DFT results

formula & symmetry & theory & mean atomic volume [Å^3/atom] & measured \\
\hline
CaFe3O5 & Cmcm & r2SCAN & 10.5 & volume = 10.62 Å³/atom (diffraction) \\
orthorhombic V3CAs & Cmcm & r2SCAN & 12.0 & volume = 12.21 Å³/atom (diffraction) \\
rhombohedral Al2Cd2S5 & R3m & r²SCAN+rVV10 & 21.1 & - \\
monoclinic Cd3Te2Se & Cc & r²SCAN+rVV10 & 32.4 & - \\
monoclinic Ni24Sr23BaO72 & Cm & r²SCAN+U & 12.1 & - \\
Sr3(BO3)As & P63/mmc & r2SCAN & 19.6 & - \\
Zr4N3 & C2/m & r2SCAN & 13.9 & - \\
rhombohedral GdLaO2 & R-3m & r2SCAN & 15.9 & - \\
tetragonal NiTe & P4/nmm & r²SCAN+rVV10 & 20.8 & NiTe (P63/mmc): volume = 18.45 Å³/atom (diffraction) \\
orthorhombic IrTiGe & Ima2 & PBEsol & 14.8 & - \\
triclinic Te3SeO8 & P-1 & HSE06+D3 & 14.4 & volume = 14.64 Å³/atom (diffraction) \\
Hf2B & R-3m & r2SCAN & 17.7 & - \\